First-principles data

- ZnSiO₃ (space group R3c): DFT (PBEsol) volume 8.4 Å³ per atom [lab value: ZnSiO3 (C2/c): volume 11.05 Å³/atom (diffraction)]
- MgHf₂In (space group P4/mmm): hybrid DFT (HSE06) volume 21.4 Å³ per atom
- BaPt2Cu2Au (space group Cccm): DFT (PBEsol) volume 18.4 Å³ per atom
- ordered TiTa₀.₅Nb₀.₅ (space group P2₁/m), 2:2 superlattice: DFT (PBEsol) volume 17.0 Å³ per atom
- Ca₂Ni₃CuSi₂ (space group P3m1): SevenNet-0 (machine-learned potential) volume 17.3 Å³ per atom
- CaCuAuSn₂ (space group P2/c), 2:2 superlattice: DFT (PBEsol) volume 22.4 Å³ per atom
- SiGe₃C (space group Imm2): GFN1-xTB (tight binding) volume 18.9 Å³ per atom
- NiSi (space group Pmmn): DFT (PBEsol) volume 11.3 Å³ per atom [lab value: NiSi (Pnma): volume 12.09 Å³/atom (diffraction)]
- Pb₃SnSe₄ (space group C2/m): DFT (PBEsol) volume 27.9 Å³ per atom
- SrCaAg₂P₂ (space group P-3m1): HSEsol volume 21.4 Å³ per atom
- NaLiSc₂S₄ (space group P3m1), 1:1 superlattice: MACE-MPA-0 (machine-learned potential) volume 19.7 Å³ per atom
- MoWAg₂CuAl₃ (space group Pm), 2:2 superlattice: PET-MAD-S 1.6 (machine-learned potential) volume 15.1 Å³ per atom